Computed values

At the hybrid DFT (HSE06) level, full-Heusler SnCo2Mn ((001) biaxial strain, ε = -3%) shows a magnetization M of 1.84 Bohr magnetons per atom. Experiment gives unstrained SnCo2Mn (Fm-3m) a saturation moment per atom of 1.27 μB (saturation magnetisation).

According to MACE-MPA-0 (machine-learned potential), RhRuBaP2 (#119) has a bulk modulus B0 of 78 GPa.